DFT results

compound; space group; case; functional; remark; result; experiment
rhombohedral Hf2FePt3; R-3m; -; MACE-MPA-0 (machine-learned potential); -; "elastic constant C44 69.87 GPa; Poisson's ratio (Hill average) 0.320; longitudinal speed of sound in a polycrystal 4.469 km/s; transverse speed of sound in a polycrystal 2.299 km/s; elastic Debye temperature 299.9 K"; -
Mn6O; P-31m; -; CHGNet 0.3.0 (machine-learned potential); doubtful: it relaxed to a cell whose proportions differ from the given one's by over 8%; "elastic constant C44 49.30 GPa; Poisson's ratio (Hill average) 0.380; longitudinal speed of sound in a polycrystal 5.982 km/s; transverse speed of sound in a polycrystal 2.634 km/s; elastic Debye temperature 407.1 K"; -
rhombohedral Li2NbSbO6; R-3; -; SevenNet-l3i5 (machine-learned potential); -; "elastic constant C44 101.9 GPa; Poisson's ratio (Hill average) 0.247; longitudinal speed of sound in a polycrystal 7.256 km/s; transverse speed of sound in a polycrystal 4.207 km/s; elastic Debye temperature 625.9 K"; -
rock salt CdO; -; -; PBE; -; elastic constant C44 46.50 GPa; -
Sc2Pb2CP2; P-6m2; -; PET-OMAD-S (machine-learned potential); -; elastic constant C44 9.23 GPa; -
SnSi4C5; R3m; -; PET-MAD-S 1.6 (machine-learned potential); -; elastic constant C44 123.9 GPa; -
tetragonal Mn6ZnInC2; P4/mmm; -; MACE-MPA-0 (machine-learned potential); -; elastic constant C44 82.88 GPa; -
trigonal RuCoNiSi6; P3m1; -; MACE-MPA-0 (machine-learned potential); -; "elastic constant C44 41.83 GPa; Poisson's ratio (Hill average) 0.406; longitudinal speed of sound in a polycrystal 6.412 km/s; transverse speed of sound in a polycrystal 2.550 km/s; elastic Debye temperature 358.5 K"; -
tetragonal Ni5Au3; I4/mmm; -; EAM (force field); -; elastic constant C44 66.76 GPa; -
TiWCN; R3m; -; PET-MAD-S 1.6 (machine-learned potential); -; "elastic constant C44 170.8 GPa; Poisson's ratio (Hill average) 0.277; longitudinal speed of sound in a polycrystal 6.480 km/s; transverse speed of sound in a polycrystal 3.597 km/s; elastic Debye temperature 552.1 K"; -
wurtzite AlSb; P63mc; on the lattice of GaSb; PET-MAD-S 1.6+D3(BJ) (machine-learned potential); -; "elastic constant C44 21.65 GPa; Poisson's ratio (Hill average) 0.301; longitudinal speed of sound in a polycrystal 4.640 km/s; transverse speed of sound in a polycrystal 2.478 km/s; elastic Debye temperature 270.0 K"; unstrained AlSb (F-43m): Poisson's ratio = 0.268 (isotropic average of measured elastic constants), longitudinal speed of sound = 4.85 km/s (298 K), transverse speed of sound = 2.84 km/s, Debye temperature = 294 K
tetragonal VZr2CN2; I4mm; -; MACE-MPA-0 (machine-learned potential); -; "elastic constant C44 107.5 GPa; Poisson's ratio (Hill average) 0.260; longitudinal speed of sound in a polycrystal 7.954 km/s; transverse speed of sound in a polycrystal 4.533 km/s; elastic Debye temperature 662.0 K"; -
rhombohedral TiMoN; R3m; -; SevenNet-0 (machine-learned potential); -; "elastic constant C44 90.46 GPa; Poisson's ratio (Hill average) 0.307; longitudinal speed of sound in a polycrystal 7.458 km/s; transverse speed of sound in a polycrystal 3.937 km/s; elastic Debye temperature 576.9 K"; -
TiZn3; Pm-3m; on the lattice of VZn3; PBEsol; -; "elastic constant C44 108.6 GPa; Poisson's ratio (Hill average) 0.324; longitudinal speed of sound in a polycrystal 5.660 km/s; transverse speed of sound in a polycrystal 2.891 km/s; elastic Debye temperature 406.5 K"; -
rhombohedral PbMgSeTe; R3m; -; PET-MAD-S 1.6 (machine-learned potential); -; "elastic constant C44 26.00 GPa; Poisson's ratio (Hill average) 0.280; longitudinal speed of sound in a polycrystal 3.440 km/s; transverse speed of sound in a polycrystal 1.901 km/s; elastic Debye temperature 208.3 K"; -
WZ AlAs; -; -; GFN1-xTB (tight binding); -; "elastic constant C44 22.03 GPa; Poisson's ratio (Hill average) 0.320; Vickers hardness (empirical estimate) 4.140 GPa; longitudinal speed of sound in a polycrystal 5.157 km/s; transverse speed of sound in a polycrystal 2.651 km/s; elastic Debye temperature 317.0 K"; "AlAs (F-43m): Poisson's ratio = 0.27, longitudinal speed of sound = 5.7 km/s (approximate, derived from GaAs/AlAs superlattice line frequencies with elastic model, along growth axis, Raman folded acoustic phonons); AlAs (cubic, F-43m): Debye temperature = 417 K (300 K); AlAs (zincblende, F-43m): Vickers hardness = 5 GPa"